Computed values

Calculations on Hg4Se3S in P-43m with PET-OMat-S (machine-learned potential) yield a lowest optical phonon at the zone centre (negative if imaginary) of 20.43 cm⁻¹.
With SevenNet-l3i5 (machine-learned potential), we obtain for La2YAlO6 in P3m1 (remark: without LO-TO splitting) a highest zone-center phonon frequency of 674 cm-1.
With revPBE, we obtain for AgLiO in P4/mmm a calculated band gap of 0.0 eV.
With PET-MAD-S 1.6 (machine-learned potential), we obtain for AgAl in R-3m (started as R-3m) a volume of 17 Å³/atom. Measurements on it find a volume of 17.18 Å³/atom (diffraction).
With vdW-DF-cx, we obtain for PbSnSe2Te in R3m a density of states within about 0.2 eV of the Fermi level of 0.402 states/eV per atom.
With DFT-PBEsol, we obtain for hexagonal close-packed Re a density of states within about 0.2 eV of the Fermi level of 0.785 states/eV per atom and a melting point of 3150 K. As measured, it has a melting point of 3180 °C (approximate).
Calculations on PtAg3CuAl3 in P4mm with DFT-r2SCAN yield a calculated band gap of 0.0 eV.
With DFT-PBE, we obtain for Y2ScInN4 in I-4m2 (+3% biaxial strain in the (001) plane) a lattice constant a of 4.936 Å, a lattice constant c of 9.273 Å, a density of 5.785 g/cm³, a mean distance to the nearest neighbour of 2.293 Å, a shortest distance from N to its first shell of neighbours of 2.225 Å and a longest distance from N to its first shell of neighbours of 2.470 Å.
With PET-OMat-S (machine-learned potential), we obtain for LiZnAuSn in F-43m an elastic constant C11 of 48.39 GPa, an elastic constant C12 of 60.62 GPa and an elastic constant C44 of 6.48 GPa.
With PBE+D3(BJ), we obtain for trigonal Te (+2.4% biaxial strain in the (0001) plane) a lowest optical phonon at the zone centre (negative if imaginary) of 82.97 cm⁻¹.
With DFT-PBEsol, we obtain for Zr3Mo2AlN6 in P3m1 (-3% uniaxial strain along [0001]) a lattice constant a of 2.992 Å, a lattice constant c of 16.37 Å, a density of 7.547 g/cm³, a mean distance to the nearest neighbour of 2.171 Å, a shortest distance from N to its first shell of neighbours of 2.038 Å and a longest distance from N to its first shell of neighbours of 2.273 Å.
With GW (G0W0@PBE), we obtain for NaLiTa2O6 in R3 a calculated band gap of 4.8 eV.
With PET-OMAD-S (machine-learned potential), we obtain for SnPb2CGe2 in I-4m2 a volume of 26 Å³/atom.
With PW91, we obtain for a 2D sheet of SnZnSSe (-2% uniaxial strain in its plane, at right angles to a shortest lattice vector) a calculated band gap of 0.2 eV.
Calculations on a 2D sheet of WS2 with BLYP yield an electron affinity of 3.5 eV.
Calculations on InGaS3 in R32 with MACE-MPA-0 (machine-learned potential) yield an elastic constant C44 of 14.39 GPa, a Poisson's ratio (Hill average) of 0.378, a longitudinal speed of sound in a polycrystal of 4.899 km/s, a transverse speed of sound in a polycrystal of 2.169 km/s and an elastic Debye temperature of 265.5 K.
Calculations on Ag3In2Sn in P4/mmm with MACE-MPA-0 (machine-learned potential) yield a shear modulus (Hill average) of 4.83 GPa, a Young's modulus (Hill average) of 14.07 GPa, an elastic constant C11 of 64.62 GPa, an elastic constant C12 of 45.83 GPa, an elastic constant C13 of 50.43 GPa and an elastic constant C33 of 63.87 GPa.
With r2SCAN+SOC, we obtain for GaBi in R-3m a formation energy of 0.3 eV/atom.
With DFT-PBE, we obtain for SnSi3Ge4 in Amm2 (-3% biaxial strain in the (001) plane) (remark: without LO-TO splitting) a highest zone-center phonon frequency of 397 cm-1.
With DFT-PBEsol, we obtain for famatinite Cu3SbS4 in I-42m (-3% biaxial strain in the (100) plane) a density of states within about 0.2 eV of the Fermi level of 0.234 states/eV per atom, an energy relative to the unstrained cell of 9.059 meV/atom and a mean in-plane stress, positive in tension of -2.493 GPa.
Calculations on PtCu6 in R-3m (at 10 GPa) with DFT-r2SCAN yield a change in volume of -4.902 %.
With DFT (LDA), we obtain for a 2D sheet of PdSeO3 (+3% biaxial strain in its plane) an electron affinity of 4.5 eV.
Calculations on LiInSe2 in P-4m2 with DFT-PBEsol yield a formation energy of -0.8 eV/atom.
Calculations on TiMo6 in Fmmm (-2.4% biaxial strain in the (010) plane) with DFT-PBEsol yield a lattice constant a of 3.051 Å, a lattice constant b of 4.561 Å, a lattice constant c of 30.09 Å, a density of 9.890 g/cm³, a mean distance to the nearest neighbour of 2.631 Å and a shortest distance from Mo to its first shell of neighbours of 2.623 Å.
Calculations on Ba2ZrSnO6 in P4/mmm (P4/mmm order with 33% unlike pairs) with PET-OMat-S (machine-learned potential) yield a volume of 15 Å³/atom.
Calculations on InGaSb2 in P3m1 (-2% biaxial strain in the (10-10) plane) with PET-MAD-S 1.6 (machine-learned potential) yield a lowest optical phonon at the zone centre (negative if imaginary) of 39.17 cm⁻¹.
Calculations on In3P2Sb in C2221 with PET-MAD-S 1.6 (machine-learned potential) yield a volume of 28 Å³/atom.
With DFT-HSE06, we obtain for OsSbSe in P2_1/c (+2.4% biaxial strain in the (001) plane, other dimensions held) a calculated smallest direct gap of 1.915 eV.
With rev-vdW-DF2, we obtain for WHfS2Se2 in P3m1 a volume of 21 Å³/atom.
With PBE+rVV10L, we obtain for TiO2 in Fm-3m (on the lattice of HfO2) a hole mass (harmonic mean over directions) of 0.578 m_e. Experimentally, unstrained TiO2 (anatase, I41/amd) has a hole mass of 0.8 m_e.
Calculations on InGaNSb in R3m (+1.6% biaxial strain in the (10-10) plane) with DFT-PBEsol (remark: doubtful) yield a mean Fermi velocity of 4.373 10⁵ m/s and an energy relative to the unstrained cell of 3.271 meV/atom.
With revTPSS, we obtain for CsLuHf2O6 in Amm2 (at 1.5 GPa) a calculated smallest direct gap of 4.505 eV.